compound; symmetry; system; method; cell volume per atom [Å^3/atom]; observed
rhombohedral ordered ZrSi1.5Ge0.5C2; R3m, rhombohedral; 6 GPa; r2SCAN; 14.1; -
rhombohedral Ta2Ca3O8; R-3m, rhombohedral; -; r2SCAN; 14.5; -
tetragonal Pt4Mo; I4/m, tetragonal; (001) plane strained biaxially by -1%; MEAM (force field); 14.8; -
rhombohedral Ga7P6Sb; R3m, rhombohedral; -; r2SCAN+D4; 21.1; -
orthorhombic AlCuAu; Ama2, orthorhombic; -; EAM (force field); 15.4; -
tetragonal PdPt; I41/amd, tetragonal; -; LAK; 16.1; -
rhombohedral ordered In0.8Al0.2P0.2Sb0.8; R3m, rhombohedral; -; SevenNet-l3i5 (machine-learned potential); 33.0; -
β-HgCu2I4; I-42m, tetragonal; uniaxial [001] strain of -3%; r2SCAN; 33.1; unstrained HgCu2I4 (I-42m): volume 32.45 Å³/atom (diffraction)
monoclinic Sc2SSeTe; P21/m, monoclinic; -; rVV10; 26.1; -
tetragonal ordered Pd4Te0.5S0.5; P-4, tetragonal; (001) plane strained biaxially by -0.8%; HSE06; 15.8; -
hexagonal SnCoMg2; P63/mmc, hexagonal; -; SevenNet-0 (machine-learned potential); 18.2; -
tetragonal AlAgGeO4; I-4, tetragonal; -; PET-OMAD-S (machine-learned potential); 14.2; -
Sr3Ca5As4; C2; -; MACE-MPA-0+D3(BJ) (machine-learned potential); 28.4; -
tetragonal Mg2SiSe4; I-42m, tetragonal; -; r2SCAN+SOC; 27.1; -
cubic La3CdO; Pm-3m, cubic; uniaxial [110] strain of +2%; r2SCAN; 26.5; -
cubic CaSi2; P4332, cubic; -; PBEsol; 21.0; CaSi2 (P-3m1): volume 22.25 Å³/atom (diffraction)
orthorhombic O; Cmme, orthorhombic; -; BEEF-vdW; 13.3; -
monoclinic GdSiO; C2/m, monoclinic; uniaxial [11-20] strain of +1%; PBEsol; 17.4; -
tetragonal CuMgAs; P4/nmm, tetragonal; -; HSE06; 16.6; volume 16.31 Å³/atom (diffraction)
trigonal In2Sn2STe4; P-3m1, trigonal; -; LDA; 28.5; -
cubic Ag3CuMg4Sb4; P-43m, cubic; -; PBEsol; 21.8; -
tetragonal IrRuHfY; I4/mmm, tetragonal; -; HSEsol; 17.9; -
trigonal ordered In0.5Al0.5P; P3m1, trigonal; (0001) plane strained biaxially by -1.5%; N12; 21.7; -
AlN; F-43m; +1.5% uniaxial strain along [111]; SOGGA; 10.6; unstrained AlN (P63mc): volume 10.43 Å³/atom (diffraction)